HSE gives neutral magnesium on the zinc site (site 1 of 2) in MgCdZnO$_3$ (P2/m) (pure-element reservoirs, 24-atom supercell) (remark: doubtful: it includes the strain energy of another functional's geometry) a formation energy of -2.68 eV. HSE predicts that Fe$_5$Ga$_2$Al (I4/mmm) has a density of states within about 0.4 eV of the Fermi level of 0.263 states/eV per atom, a spin polarisation near the Fermi level of -13.99 % and a largest spin moment on one atom of 2.842 μB. In the lab, undoped RbScSe2O6 (P63mc) shows an optical gap of 4.9 eV (298 K, UV-vis diffuse reflectance). HSE predicts that F substituting for O (4-fold site) in RbScSe2O6 (P63mc) (1 in 24) has a calculated widest gap near the Fermi level of 2.052 eV, a calculated gap between filled and empty levels of 2.052 eV and a net spin moment of the cell of 1 μB. BEEF-vdW gives a neutral boron-site vacancy in Sc$_2$Co$_6$B (Fm$\bar{3}$m) (36-atom supercell) a density of states within about 0.4 eV of the Fermi level of 1.104 states/eV per atom, a spin polarisation near the Fermi level of -55.88 %, a net spin moment of the cell of 19.87 μB and a largest spin moment on one atom of 1.262 μB. r²SCAN gives MnBiS$_2$Br (100) (C2/m) (18.7 Å thick film) (remark: not the ground state) an electron affinity of 3.83 eV. GGA-PBEsol predicts that Ba3Pd2Ga2 (Immm) has a volume of 28.8 Å³/atom. HSE gives a neutral Se vacancy in a sheet of ZrTiSe2Te2 (36-atom cell) a work function of 4.80 eV. PET-OMAD-S (machine-learned potential) predicts that Ti$_2$HfMoC$_4$ (C2/m) has a formation energy of -0.74 eV/atom. GGA-PBEsol predicts that YbPb (101) (P4/mmm) (13.8 Å thick film) has a surface energy of 0.67 J/m2. r²SCAN predicts that Pb substituting for Ga in NaIn2GaF6 (Fm-3m) (1 in 4) has a calculated widest gap near the Fermi level of 2.773 eV and a calculated gap between filled and empty levels of 0.000 eV. DFT-LDA predicts that BaPdO3 (P63mc) has a calculated smallest direct gap of 1.725 eV. PET-OMat-S (machine-learned potential) predicts that V$_3$W$_6$Cr$_2$ (C2/m) has a lowest optical phonon at the zone centre (negative if imaginary) of 57.71 cm⁻¹. Measurements on Ba2Cd2As3 (C2/m) find a = 17.188, b = 4.547, c = 12.725 Å (170 K, X-ray diffraction, on the paper's own axes). r²SCAN predicts that Ba$_2$Cd$_2$As$_3$ (C2/m) has a lattice constant a of 17.33 Å, a lattice constant b of 4.585 Å and a lattice constant c of 12.82 Å. HSE predicts that CaScPt$_2$Al (100) (I$\bar{4}$m2) (8.3 Å thick film) has a work function of 3.37 eV. SevenNet-l3i5 (machine-learned potential) gives neutral tungsten on the arsenic site (8-fold site) in WAs$_2$ (C2/m) (36-atom supercell, As-rich conditions) a formation energy of 2.04 eV. GGA-PBEsol gives the (001) surface of CaLaSi2 (Cmcm) (9.8 Å film) a surface energy of 1.13 J/m2.